Simulation summary

C6H18SSi2 (C2/c), at 2 GPa / HSE06+D3 / volume 8.6 Å³/atom; vs observed: C6H18SSi2 (C2/c) at ambient pressure: volume 10.43 Å³/atom (100 K, diffraction)
Sr2CaNAs (Imma) / r2SCAN / volume 24.7 Å³/atom
S8O (Pca21), at 6 GPa / r2SCAN+D3(BJ) / volume 18.3 Å³/atom; vs observed: S8O (Pca21) at ambient pressure: volume 23.66 Å³/atom (diffraction)
ordered Zn0.5Cd0.5S0.75Se0.25 (P4/mmm) / PBEsol / volume 18.6 Å³/atom
PtCo4Ni3 (P3m1) / r2SCAN / volume 11.5 Å³/atom
Sc3VRu4 (R-3m) / r2SCAN / volume 15.5 Å³/atom
Sc4Se3Te3 (R-3m) / rev-vdW-DF2 / volume 26.6 Å³/atom
MgGa2O4 (R3m) / PBEsol / volume 10.3 Å³/atom
Zr3As4 (I-43d), -2.4% uniaxial strain along [001] / PBEsol / volume 18.6 Å³/atom
YScNb3C4 (Cm), -2.4% biaxial strain in the (001) plane / r2SCAN / volume 13.1 Å³/atom
PtCo3B2 (Fmm2) / PET-OMat-S (machine-learned potential) / volume 9.7 Å³/atom
SrEuPd2As2 (Imm2) / MACE-MPA-0 (machine-learned potential) / volume 23.2 Å³/atom
WTiSn2Se8 (C2/m) / PBEsol / volume 24.5 Å³/atom
NiVO4 (P2/c), at 6 GPa / PBEsol / volume 8.8 Å³/atom
BeZnPb2As4 (I-42m) / r2SCAN / volume 25.1 Å³/atom
WTiSe4 (Cmmm) / OFR2 / volume 21.6 Å³/atom